Hf5Zr2N2 [C2/m] | r²SCAN | G 60 GPa | elastic modulus 159 GPa
Cs₂MgSiTe₄ [P2/c, #13] | r2SCAN+rVV10 | ρ 4.22 g/cc | energy of cohesion 3.18 eV/atom
Cu2O [Fd-3m] | r²SCAN | mean atomic volume 24.5 Å^3/atom; vs observed: Cu2O (Pn-3m): volume = 12.97 Å³/atom (diffraction)
Sr2BiAlO6 [P21/c] | r²SCAN | ρ 6.72 g/cc | ΔE vs. competing phases 21 meV atom⁻¹ | energy of cohesion 5.14 eV/atom
Nb2VO3 [P4/mmm] | GGA-PBEsol | mean atomic volume 11.5 Å^3/atom
Ba₂P₂S₆ (barium hexathiohypodiphosphate) [P-3m1, #164] | r2SCAN+rVV10 | ρ 3.65 g/cc | ΔE vs. competing phases 41 meV atom⁻¹ | energy of cohesion 4.36 eV/atom
MgCd₂TeSe₂ [Cmc2₁, #36] | the study of doping limits (r2SCAN+rVV10, against HSE06's band edges) | VBM-referenced Fermi energy at the hole-doping limit 0.02 eV | CBM energy minus n-type Fermi-level pinning energy -0.23 eV | larger of the doping-limit offsets E_C − E_lim(n) and E_lim(p) − E_V 0.02 eV
TbNiP [P6₃/mmc, #194] | r²SCAN | G 67 GPa | elastic modulus 172 GPa
SrCu₃Ti₄O₁₂ (strontium copper titanate) [Im-3, #204] | r2SCAN+U | G 125 GPa | elastic modulus 316 GPa
RhSnCl₅ [P2₁/c, #14] | HSEsol | ΔE_f -0.98 eV/atom
Sc₂HfFe₅Co [R-3m, #166] | r²SCAN | ΔE_f -0.24 eV/atom
MgBr₂ (magnesium bromide) [P-3m1, #164] | r2SCAN+rVV10 | mean atomic volume 26.5 Å^3/atom
Mo3As [I-42m] | r²SCAN | magnetic moment 0.00 μB per atom
chalcopyrite BeGeN₂ | r²SCAN | ρ 4.95 g/cc | ΔE vs. competing phases -158 meV atom⁻¹ | energy of cohesion 5.07 eV/atom
BSe (boron monoselenide) [P6₃mc, #186] | G₀W₀@r2SCAN, before the exciton | computed E_g (G0W0, no excitonic correction) 2.92 eV
MnTi₂O₆ [Pnnm, #58] | r²SCAN | ρ 4.54 g/cc | ΔE vs. competing phases 17 meV atom⁻¹ | energy of cohesion 6.16 eV/atom
Rb₆Cu₃MnTa₂Se₄S₈ [Fddd, #70], (012) surface plane | r²SCAN | surface energy per unit area 0.19 J/m2
Li₂Ta₅Ru₃Ir₃Al₂Sn₃ [Imm2, #44], (105) surface plane | r²SCAN (remark: may be polar) | surface energy per unit area 2.25 J/m2
KNbTeO₆ [Ima2, #46] | GGA-PBEsol | mean atomic volume 15.3 Å^3/atom
W₂Ge [P4/nmm, #129] | r²SCAN | G 160 GPa | elastic modulus 394 GPa
NiBe₃ [I4/mmm, #139], (100) surface plane, spin-unpolarized | r²SCAN | electron work function 4.66 eV
Sr₃O₂(SO₄) [Cmc2₁, #36] | HSE | magnetic moment 0.00 μB per atom
TaO(AsO4) [Pnma] | HSE | computed minimum vertical gap between the valence and conduction bands 5.64 eV
Ti₃GaN [Cmcm, #63], (011) surface plane | r²SCAN | surface energy per unit area 2.15 J/m2
Hg₄Ti₂Te₃S [P-3m1, #164] | r²SCAN (remark: with spin-orbit coupling) | ΔE vs. competing phases 90 meV atom⁻¹
Ni₂NbSn [Fm-3m, #225] | r²SCAN | G 47 GPa | elastic modulus 129 GPa
Fe4Ga4B [P4/mcc] | r2SCAN, with faces that a learned potential relaxed and DFT didn't | E_f (5 nm NP, from slabs relaxed by MLIP, not DFT) 0.109 eV/atom
Sr₂CaWO₆ [P2₁/c, #14] | a hybrid's calculation of manganese's light (HSE06 ΔSCF on r2SCAN+U's structure, scaled to measurement) | E_em(Mn²⁺) 1.93 eV
Heusler Ru₂TaAl, (331) surface plane | r²SCAN | surface energy per unit area 3.26 J/m2
Ru₄AlSi₃ [Im-3m, #229] | GGA-PBEsol | bulk elastic modulus 267 GPa
Mg₂FeTi₃N₆ [C2/m, #12] | r²SCAN | magnetic moment 0.00 μB per atom
BaSr₂La₂ThTe₆ [P-4m2, #115] | r2SCAN+rVV10 | magnetic moment 0.00 μB per atom